EAM (force field) predicts that PtCuNi in F-43m has a lowest optical phonon at the zone centre (negative if imaginary) of 171.1 cm⁻¹. PBE predicts that W2MoSi6 in C222 (+2% biaxial strain in the (001) plane) has a lowest optical phonon at the zone centre (negative if imaginary) of 145.3 cm⁻¹. PBEsol gives rhombohedral yttrium oxide in R3m a lowest optical phonon at the zone centre (negative if imaginary) of 105.5 cm⁻¹. PBE gives Tl3SbS3 in R3m a lowest optical phonon at the zone centre (negative if imaginary) of 27.89 cm⁻¹, a mean electronic relative permittivity of 8.707 and a long-wavelength refractive index (mean over directions) of 2.951. PBEsol gives tetragonal barium titanate in P4mm (+1.2% uniaxial strain parallel to [110]) a lowest optical phonon at the zone centre (negative if imaginary) of -166.0 cm⁻¹, a mean electronic relative permittivity of 6.277 and a long-wavelength refractive index (mean over directions) of 2.505. In experiments on unstrained BaTiO3 (P4mm), the refractive index is 2.365 (at 546 nm). In experiments on unstrained BaTiO3 (tetragonal perovskite, P4mm), the electronic permittivity is 5.3 (single crystal, ellipsometry). SevenNet-0 (machine-learned potential) predicts that trigonal Sb₂SiZn in P3m1 has a lowest optical phonon at the zone centre (negative if imaginary) of 45.42 cm⁻¹. PET-OMat-S (machine-learned potential) gives monoclinic Ni₂PtRuSi₄ in Pm a lowest optical phonon at the zone centre (negative if imaginary) of 108.3 cm⁻¹. PBE gives alpha-cesium chloride (-0.75% equibiaxial strain in (110)) a lowest optical phonon at the zone centre (negative if imaginary) of 74.06 cm⁻¹ and a mean electronic relative permittivity of 2.755. Experiment gives unstrained CsCl (Pm-3m) an electronic permittivity of 2.6 (square of refractive index). PBE+D3(BJ) predicts that hexagonal SSeW in P6̄m2 (at 1.5 gigapascals) has a lowest optical phonon at the zone centre (negative if imaginary) of 22.32 cm⁻¹, a mean electronic relative permittivity of 12.84 and a long-wavelength refractive index (mean over directions) of 3.584. PBEsol predicts that wurtzite AlSb in P63mc (-2.25% biaxial strain in the (10-10) plane, other dimensions held) has a lowest optical phonon at the zone centre (negative if imaginary) of 35.37 cm⁻¹. MACE-MPA-0 (machine-learned potential) predicts that cubic HfKLaO₆Pb in F4̄3m has a lowest optical phonon at the zone centre (negative if imaginary) of -246.6 cm⁻¹. PBEsol predicts that rutile hafnium oxide in P4₂/mnm (-3% uniaxial deformation along [100], cell otherwise fixed) has a lowest optical phonon at the zone centre (negative if imaginary) of 91.11 cm⁻¹, a mean electronic relative permittivity of 4.742 and a long-wavelength refractive index (mean over directions) of 2.178. Measurements on unstrained HfO2 (phase not stated) find an electronic permittivity of 4 (from refractive index squared) and a refractive index of 1.95 (infrared). PBE gives tetragonal C₂HfNb in P4/mmm (+0.8% equibiaxial strain in (100)) a lowest optical phonon at the zone centre (negative if imaginary) of 180.7 cm⁻¹. PBE gives hexagonal yttrium orthoaluminate a lowest optical phonon at the zone centre (negative if imaginary) of 110.2 cm⁻¹, a mean electronic relative permittivity of 3.803, a long-wavelength refractive index (mean over directions) of 1.950 and a birefringence (extraordinary less ordinary index) of -0.043. Measurements on YAlO3 (Pnma) find a refractive index of 1.938 (at 589 nm) and a size of the birefringence of 0.017 (single crystal, at 589 nm). Measurements on YAlO3 (orthorhombic distorted perovskite (Pbnm), Pnma) find an electronic permittivity of 3.677 (single crystal, along a, 300 K, spectroscopic ellipsometry). LDA predicts that a sheet of HfZrP2I2 has a lowest optical phonon at the zone centre (negative if imaginary) of 34.59 cm⁻¹. MACE-MPA-0 (machine-learned potential) gives tetragonal BaIrMgO₄ in I4mm a lowest optical phonon at the zone centre (negative if imaginary) of -176.3 cm⁻¹. MACE-MPA-0 (machine-learned potential) predicts that monoclinic Ge₄Si₆W₅ in Cm has a lowest optical phonon at the zone centre (negative if imaginary) of 100.4 cm⁻¹. LDA predicts that CuPt-ordered AlAs₂Ga has a lowest optical phonon at the zone centre (negative if imaginary) of 64.56 cm⁻¹. PET-MAD-S 1.6 (machine-learned potential) gives trigonal Cl₃Cs₂Na in P3̄m1 a lowest optical phonon at the zone centre (negative if imaginary) of 44.17 cm⁻¹. MACE-MPA-0 (machine-learned potential) gives monoclinic O₈Si₂SnTi in Pm a lowest optical phonon at the zone centre (negative if imaginary) of 118.1 cm⁻¹. PBE predicts that NiV2 in Fm-3m has a lowest optical phonon at the zone centre (negative if imaginary) of 213.4 cm⁻¹. PBEsol gives rhombohedral ClGePSn in R3m a lowest optical phonon at the zone centre (negative if imaginary) of 83.22 cm⁻¹. PBE gives a sheet of tantalum disulfide (both in-plane lattice constants changed by +1.5%) a lowest optical phonon at the zone centre (negative if imaginary) of 209.6 cm⁻¹. PBE predicts that orthorhombic NbV in Cmmm (+1.2% equibiaxial strain in (010)) has a lowest optical phonon at the zone centre (negative if imaginary) of 147.5 cm⁻¹. SevenNet-0 (machine-learned potential) gives tetragonal lithium orthotantalate in I4/mmm a lowest optical phonon at the zone centre (negative if imaginary) of -220.1 cm⁻¹. PET-MAD-S 1.6 (machine-learned potential) predicts that orthorhombic GeO₄Ti in Cmmm has a lowest optical phonon at the zone centre (negative if imaginary) of 118.4 cm⁻¹. PET-MAD-S 1.6 (machine-learned potential) predicts that tetragonal BiCaFMg in P4/nmm has a lowest optical phonon at the zone centre (negative if imaginary) of 68.78 cm⁻¹. GFN1-xTB (tight binding) gives MnP-type nickel monosilicide (+1% equibiaxial strain in (001)) (remark: doubtful: it relaxed to a cell whose proportions differ from the given one's by over 8%) a lowest optical phonon at the zone centre (negative if imaginary) of 66.16 cm⁻¹. r²SCAN gives InGa2As3 in Imm2 a lowest optical phonon at the zone centre (negative if imaginary) of 63.38 cm⁻¹. MACE-MPA-0+D3(BJ) (machine-learned potential) predicts that rhombohedral Na₂NbO₆Ta in R3 has a lowest optical phonon at the zone centre (negative if imaginary) of 135.4 cm⁻¹. PBEsol gives corundum-type gallium oxide (-2.4% equibiaxial strain in (0001)) a lowest optical phonon at the zone centre (negative if imaginary) of 157.9 cm⁻¹, a mean electronic relative permittivity of 4.310, a long-wavelength refractive index (mean over directions) of 2.076 and a birefringence (extraordinary less ordinary index) of 0.002. In the lab, Ga2O3 (R-3c) shows a refractive index of 2.01 (film, 269 nm, at 633 nm, spectroscopic ellipsometry). In the lab, unstrained Ga2O3 (α, corundum, R-3c) shows an electronic permittivity of 3.69. PBE predicts that beta-silicon nitride (initial structure: P63) has a lowest optical phonon at the zone centre (negative if imaginary) of 176.8 cm⁻¹ and a mean electronic relative permittivity of 4.267. Experimentally, Si3N4 (P63/m) has an electronic permittivity of 4.